First-principles data

Calculations on Ga6AlPAs6 (R3m, rhombohedral) with HISS yield a calculated width of the largest electronic gap close to EF of 1.984 eV and a calculated HOMO-LUMO energy gap ΔEHL of 1.984 eV.

Calculations on monazite-type CaSO4 with RS-DDH yield a calculated width of the largest electronic gap close to EF of 10.04 eV and a calculated HOMO-LUMO energy gap ΔEHL of 10.04 eV.

Calculations on ordered W0.25Mo0.75Se2 (P-6m2, hexagonal) with M06-SX yield a calculated width of the largest electronic gap close to EF of 1.506 eV and a calculated HOMO-LUMO energy gap ΔEHL of 1.506 eV.

Calculations on tellurium substituting for iodine (Te_I) in NaH2I (P2_1/m, monoclinic) (1/8 substitution) with r2SCAN+D3(BJ) yield a calculated width of the largest electronic gap close to EF of 3.743 eV and a calculated HOMO-LUMO energy gap ΔEHL of 0.494 eV.

Calculations on tungsten substituting for vanadium (W_V) in VAl2B2O7 (R32, rhombohedral) (1/4 substitution) with HSE (remark: doubtful) yield a calculated width of the largest electronic gap close to EF of 1.581 eV.

With GGA-PBEsol, we obtain for Na2PbMnCl6 (R3, rhombohedral) a calculated width of the largest electronic gap close to EF of 1.937 eV and a calculated HOMO-LUMO energy gap ΔEHL of 1.937 eV.

Calculations on a neutral missing tantalum atom (v_Ta) in Ag3TaSe2Te2 (Cmm2, orthorhombic) (supercell size: 32 atoms) with mTASK (remark: doubtful: the moment doesn't fit the electron count, so bands are partly filled on this k-mesh) yield a calculated width of the largest electronic gap close to EF of 1.448 eV and a calculated HOMO-LUMO energy gap ΔEHL of 0.000 eV.

With DFT-LDA, we obtain for titanium substituting for germanium (Ti_Ge) in ZnGeO3 (Pnma, orthorhombic) (Ti doping level: 12.5%) a calculated width of the largest electronic gap close to EF of 2.290 eV and a calculated HOMO-LUMO energy gap ΔEHL of 2.290 eV.

Experimentally, undoped InSe (P-6m2) has a band gap of 1.31 eV (4 K, near-band-edge photoluminescence peak). With rVV10, we obtain for copper substituting for selenium (Cu_Se) (site 1 of 2) in ε-InSe (1/16 substitution) (remark: doubtful: the moment doesn't fit the electron count, so bands are partly filled on this k-mesh) a calculated width of the largest electronic gap close to EF of 0.361 eV and a calculated HOMO-LUMO energy gap ΔEHL of 0.000 eV.

Calculations on a neutral missing iodine atom (v_I) in Rb3OI (P6_3/mmc, hexagonal) (supercell size: 30 atoms) with HSE (remark: doubtful: a hybrid seldom loses a moment, so this one has probably kept a false state from its start) yield a calculated width of the largest electronic gap close to EF of 1.375 eV, a calculated HOMO-LUMO energy gap ΔEHL of 0.000 eV, a net spin magnetization integrated over the cell of 0.000 Bohr magnetons and a largest local magnetic moment (spin contribution) of 0.000 Bohr magnetons.

With HSE06+D3(BJ), we obtain for ordered Zr0.5Ti0.5SnSe4 (P3m1, trigonal) a calculated width of the largest electronic gap close to EF of 0.783 eV and a calculated HOMO-LUMO energy gap ΔEHL of 0.783 eV.

Calculations on Ge substituting for Bi in SrBi2O4 (R-3m) (1 in 8) with HSE06+D3(BJ) (remark: doubtful) yield a calculated width of the largest electronic gap close to EF of 1.401 eV, a net spin magnetization integrated over the cell of 0.500 Bohr magnetons and a largest local magnetic moment (spin contribution) of 0.073 Bohr magnetons.

When undoped Gd2Ti2O7 (cubic pyrochlore, Fd-3m) is measured, the band gap is 3.5 eV. Calculations on nitrogen substituting for oxygen (N_O) (next to 4 Gd) in Gd2Ti2O7 pyrochlore (1/28 substitution) with HSE (remark: doubtful) yield a calculated width of the largest electronic gap close to EF of 3.531 eV, a calculated HOMO-LUMO energy gap ΔEHL of 0.000 eV, a net spin magnetization integrated over the cell of 55 Bohr magnetons and a largest local magnetic moment (spin contribution) of 6.839 Bohr magnetons.

Experiment gives MgTiO3 (R-3) a band gap of 3.7 eV (298 K). With LC-ωPBE, we obtain for geikielite (MgTiO3) (R-3) a calculated width of the largest electronic gap close to EF of 10.78 eV and a calculated HOMO-LUMO energy gap ΔEHL of 10.78 eV.

Measurements on undoped Cu3V2O8 (phase not stated) find a band gap of 2.0 eV (indirect). Calculations on manganese substituting for copper (Mn_Cu) (site 1 of 2) in beta-Cu3V2O8 (1/6 substitution) with HSE (remark: not the ground state; doubtful) yield a calculated width of the largest electronic gap close to EF of 2.198 eV.

With PBE0, we obtain for bismuth substituting for tellurium (Bi_Te) (site 4 of 4) in Cd5HgS2Te4 (P3m1, trigonal) (1/12 substitution) a calculated width of the largest electronic gap close to EF of 0.312 eV and a calculated HOMO-LUMO energy gap ΔEHL of 0.000 eV.

Calculations on a neutral Ba vacancy (site 2 of 2) in BaBr2 (P31m) (27-atom cell) with r²SCAN yield a calculated width of the largest electronic gap close to EF of 4.726 eV and a calculated HOMO-LUMO energy gap ΔEHL of 0.000 eV.

Calculations on Se substituting for Te (next to 2 Hg and 2 Zn) in CdHgZn2Te4 (P-4m2) (12.5% Se) with HSE yield a calculated width of the largest electronic gap close to EF of 1.220 eV and a calculated HOMO-LUMO energy gap ΔEHL of 1.220 eV.

With HSE12, we obtain for ordered CdS0.25Se0.75 (Amm2, orthorhombic) a calculated width of the largest electronic gap close to EF of 1.880 eV and a calculated HOMO-LUMO energy gap ΔEHL of 1.880 eV.

Calculations on a neutral missing cadmium atom (v_Cd) (site 3 of 3) in Cd3Ga2GeO8 (Cm, monoclinic) (supercell size: 28 atoms) with TASK (remark: doubtful) yield a calculated width of the largest electronic gap close to EF of 1.501 eV.

Experimentally, RuAl2 (Fddd) has a band gap of 0.3 eV (polycrystal, 95% dense, Arrhenius fit of resistivity above 500 K). Calculations on C54 RuAl2 with HSE yield a calculated width of the largest electronic gap close to EF of 0.600 eV and a calculated HOMO-LUMO energy gap ΔEHL of 0.600 eV.

With HSE, we obtain for germanium substituting for arsenic (Ge_As) (site 2 of 2) in ordered AlAs0.8Sb0.2 (Cm, monoclinic) (1/12 substitution) a calculated width of the largest electronic gap close to EF of 1.509 eV and a calculated HOMO-LUMO energy gap ΔEHL of 0.000 eV.

With optB88-vdW, we obtain for a neutral S-on-Te antisite (site 5 of 7) in W4STe7 (Pm) (24-atom cell) a calculated width of the largest electronic gap close to EF of 0.606 eV and a calculated HOMO-LUMO energy gap ΔEHL of 0.606 eV.

When undoped InGaZnO4 (R-3m) is measured, the band gap is 3.27 eV (powder, optical gap). Calculations on Mn substituting for Zn in InGaZnO4 (R3m) (1 in 4) with HSE yield a calculated width of the largest electronic gap close to EF of 1.677 eV, a calculated HOMO-LUMO energy gap ΔEHL of 1.677 eV, a net spin magnetization integrated over the cell of 5 Bohr magnetons and a largest local magnetic moment (spin contribution) of 4.280 Bohr magnetons.

Calculations on neutral interstitial helium (He_i) in TlCu2InCl6 (R-3, rhombohedral) (supercell size: 40 atoms) with B3PW91 yield a calculated width of the largest electronic gap close to EF of 3.052 eV and a calculated HOMO-LUMO energy gap ΔEHL of 3.052 eV.

Calculations on a neutral missing tellurium atom (v_Te) (6-fold site) in BaCaMgTe3 (Cmcm, orthorhombic) (supercell size: 36 atoms) with GW (G0W0@PBEsol) yield a calculated width of the largest electronic gap close to EF of 1.824 eV and a calculated HOMO-LUMO energy gap ΔEHL of 1.824 eV.

Experiment gives undoped HgSe (F-43m) a band gap of 0.0 eV (zero-gap material). With PBE0-1/3, we obtain for tin substituting for mercury (Sn_Hg) in zincblende HgSe (F-43m, cubic) (1/16 substitution) a calculated width of the largest electronic gap close to EF of 1.218 eV and a calculated HOMO-LUMO energy gap ΔEHL of 1.218 eV.

Calculations on cubic perovskite CsMnCl3 with HSE yield a calculated width of the largest electronic gap close to EF of 5.244 eV, a calculated HOMO-LUMO energy gap ΔEHL of 5.244 eV and a largest local magnetic moment (spin contribution) of 4.617 Bohr magnetons.

Calculations on In substituting for Ga (site 4 of 7) in Ga7AlP2As6 (R3m) (1 in 21) with r²SCAN yield a calculated width of the largest electronic gap close to EF of 1.273 eV and a calculated HOMO-LUMO energy gap ΔEHL of 1.273 eV.

In the lab, undoped GeS0.5Se0.5 (alloy, Pnma) shows a band gap of 1.28 eV (optical absorption). With optPBE-vdW, we obtain for a neutral sulfur antisite on the selenium site (S_Se) (site 1 of 3) in ordered GeS0.5Se0.5 (P3m1, trigonal) (supercell size: 48 atoms) a calculated width of the largest electronic gap close to EF of 0.270 eV and a calculated HOMO-LUMO energy gap ΔEHL of 0.270 eV.

With DFT-LDA, we obtain for tin substituting for aluminum (Sn_Al) in SrGaAlS4 (P4/nbm, tetragonal) (1/4 substitution) a calculated width of the largest electronic gap close to EF of 2.026 eV and a calculated HOMO-LUMO energy gap ΔEHL of 0.059 eV.

In experiments on Ga0.75Al0.25N (alloy), the optical gap is 4.2 eV (film, nanostructure, 10 K, approximate absorption edge, waveguide layer in GaN quantum dot heterostructure, photoluminescence excitation). With HISS+SOC, we obtain for ordered Ga0.75Al0.25N (Fmm2, orthorhombic) a calculated width of the largest electronic gap close to EF of 4.649 eV and a calculated HOMO-LUMO energy gap ΔEHL of 4.649 eV.